Crystal & Space group & Case & Functional & Remark & Result & measured \\
\hline
α-NiS & P63/mmc & -1% uniaxial strain along [1-100] & DFT-LDA & - & lowest q = 0 optical phonon frequency ν_opt (minus sign if imaginary) 104.8 cm-1 & - \\
Al2AsSb & P-4m2 & - & DFT-LDA & - & reciprocal of the direction-averaged inverse hole effective mass 0.208 m_0; G_H 36.52 GPa; Young's modulus (Voigt–Reuss–Hill average) 92.11 GPa; C11 120.7 GPa; C12 26.03 GPa & - \\
Al5P4Bi & I-4 & - & PET-OMat-S (machine-learned potential) & - & G_H 42.13 GPa; Young's modulus (Voigt–Reuss–Hill average) 105.4 GPa; C11 118.4 GPa; C12 41.01 GPa; C13 51.27 GPa; C33 110.6 GPa & - \\
Pb4S3Se & Pmmm & - & SevenNet-l3i5 (machine-learned potential) & - & average volume per atom 27.8 Å3/atom & - \\
In2GaAlN4 & P3m1 & P3m1 order with 10% unlike pairs & DFT (PBEsol) & - & theoretical density 6.032 g cm⁻³; mean nearest-neighbour distance 1.992 angstrom; lattice parameter a 3.336 angstrom; c 21.84 angstrom & - \\
Pd3AuCu4 & Pmm2 & -1% strain applied along the [001] axis & EAM (force field) & - & average volume per atom 13.7 Å3/atom & - \\
Co3Pd & Imm2 & alternating spin-up and spin-down (100) planes & DFT (PBEsol) & doubtful: it includes the strain energy of another functional's geometry & E − E(FM start) 260.8 meV per Co atom & - \\
hexagonal sodium antimonide & P6_3/mmc & - & PBE+D3(BJ) & without LO-TO splitting & maximum zone-center phonon frequency (no LO-TO splitting) 210 cm-1 & - \\
W3MoO12 & P4 & - & DFT (PBE) & - & average volume per atom 14.2 Å3/atom & - \\
Pt2S3Se & P3m1 & - & optB88-vdW & - & formation energy per atom -0.49 eV per atom & - \\
umangite (Cu3Se2) & - & biaxial ε_∥ = +1.5%, (001) plane & PET-OMat-S (machine-learned potential) & - & total energy per atom referenced to zero strain 2.233 meV/atom; mean in-plane stress σ_∥ (positive = tensile) 1.320 GPa & - \\
PZT 50/50 & Pmm2 & initial symmetry Pm & r2SCAN meta-GGA & - & average volume per atom 13.8 Å3/atom & - \\
zinc-blende gallium phosphide & F-43m & - & HSE06@PBE & - & computed band gap 2.21 eV & band gap 2.26 eV (cubic, 300 K) \\
Zr3C2 & P6_3/mmc & - & MACE-MPA-0 (machine-learned potential) & without LO-TO splitting & maximum zone-center phonon frequency (no LO-TO splitting) 574 cm-1 & - \\
BaHfPt2 & Amm2 & - & PET-OMAD-S (machine-learned potential) & - & formation energy per atom -0.58 eV per atom & - \\
ScSbSeSTe & - & 2D sheet & DFT (PBE) & doubtful & VBM depth below vacuum 6.09 eV & - \\
Sc2V2NiAg & P4/mmm & - & DFT (PBE) & doubtful: it includes the strain energy of another functional's geometry & formation energy per atom 0.00 eV per atom & - \\
RbFeTi3O8 & Cm & - & r2SCAN meta-GGA & - & net spin moment 0.00 μ_B/atom & - \\
Pt5Pd2NiSi8 & Pm & +1.2% uniaxial strain along [010] & r2SCAN meta-GGA & - & average DOS within approximately ±0.4 eV of the Fermi level 0.259 states/eV per atom & - \\
ZrTi3S8 & C222 & -1.5% equibiaxial strain in (001), other strain components zero & MACE-MPA-0 (machine-learned potential) & - & total energy per atom referenced to zero strain 3.129 meV/atom; mean in-plane stress σ_∥ (positive = tensile) -1.638 GPa & - \\
Cd2Zn3S5 & R3m & biaxial ε_∥ = -1%, (11-20) plane & Stillinger-Weber (force field) & - & average volume per atom 21.4 Å3/atom & - \\
GeSn5N8 & Pm & - & PET-OMat-S (machine-learned potential) & - & average volume per atom 16.1 Å3/atom & - \\
GaI3O9 & P63 & +3.6% biaxial strain in the (0001) plane & HSE06@PBE & - & computed min. direct gap 4.796 eV & unstrained GaI3O9 (P63): band gap 3.94 eV (powder, optical measurement) \\
brookite (titanium dioxide) & - & biaxial ε_∥ = -3%, (001) plane & rigid-ion Morse (force field) & - & average volume per atom 10.4 Å3/atom & unstrained TiO2 (Pbca): volume 10.72 Å³/atom (diffraction) \\
HfZrMo2Si2 & Pmc2_1 & biaxial ε_∥ = +1.6%, (001) plane & r2SCAN meta-GGA & - & average volume per atom 17.0 Å3/atom & - \\
BiAsCr2O6 & R3 & - & PET-OMat-S (machine-learned potential) & without LO-TO splitting & maximum zone-center phonon frequency (no LO-TO splitting) 596 cm-1 & - \\
Ga2TeSe & R3m & 1 GPa & PBE+D3(BJ) & - & lattice parameter a 3.912 angstrom; c 23.83 angstrom; theoretical density 5.459 g cm⁻³; mean nearest-neighbour distance 2.500 angstrom; minimum first-shell distance around Ga 2.428 angstrom; maximum distance from Ga to its first-shell neighbors 2.625 angstrom & - \\
tungsten ditelluride & Pmn2_1 & +2% strain applied along the [010] axis & PBE+D3(BJ) & - & average volume per atom 24.9 Å3/atom & - \\
spinel magnesium ferrite & - & in the MnFe2O4 lattice & DFT-LDA & - & average DOS within approximately ±0.4 eV of the Fermi level 0.529 states/eV per atom; spin polarization around the Fermi energy 2.45 %; maximum local spin moment 4.056 μ_B & MgFe2O4 (spinel, Fd-3m): ordered moment 2.48 μB (for Fe, Fe3+ on octahedral B site, 14 mol% Mg on A sites, neutron diffraction) \\
Nd2AlGaO6 & R-3 & biaxial ε_∥ = +1.5%, (0001) plane & PW91 & - & average DOS within approximately ±0.2 eV of the Fermi level 3.123 states/eV per atom; spin polarization around the Fermi energy 100 %; maximum local spin moment 3.004 μ_B & - \\
TiTaMoSi6 & P2 & - & r2SCAN meta-GGA & - & formation energy per atom -0.47 eV per atom & - \\
cadmium titanate & R3c & in the ZnTiO3 lattice & DFT (PBEsol) & without LO-TO splitting & maximum zone-center phonon frequency (no LO-TO splitting) 877 cm-1 & unstrained CdTiO3 (R-3): highest zone-centre phonon 694 cm⁻¹ (powder, Raman spectroscopy) \\